Calculated properties

[HSE] F₆HfIn₂ (P-3m1): calculated bandgap energy = 1.40 eV
[HSE] IrNaP₂Ru (I-4m2): calculated bandgap energy = 0.00 eV
[HSE] CCrNaO₇S (P2₁): calculated bandgap energy = 4.88 eV
[r²SCAN] C₃Dy₂Fe₁₇ (R-3m) (remark: 4f levels left out): calculated bandgap energy = 0.00 eV
[HSE] F₃La (P6₃cm): calculated bandgap energy = 9.78 eV [measured: F3La (P-3c1): band gap 11.2 eV (at an unstated temperature)]
[HSE] PrErCu2O2S2 (P4mm) (remark: 4f levels left out): calculated bandgap energy = 2.61 eV
[r²SCAN] ordered Na₀.₅Li₀.₅ScF₄ (Cmmm): calculated bandgap energy = 6.70 eV
[r2SCAN+rVV10] NaOH·H2O (Pbca): calculated bandgap energy = 4.98 eV
[HSE] S₂Ti (R-3m): calculated bandgap energy = 0.55 eV [measured: S2Ti (C6 (CdI2 type), P-3m1): optical gap 0.7 eV (298 K, near-stoichiometric, slightly Ti-rich)]
[r²SCAN] GaO₃PS (P1): calculated bandgap energy = 4.27 eV
[HSE] N₈Si₆Sr (Imm2): calculated bandgap energy = 4.46 eV [measured: band gap 3.6 eV (powder, diffuse reflectance edge)]
[r²SCAN] CoPt₃Rh₁₂ (P4/mmm): calculated bandgap energy = 0.00 eV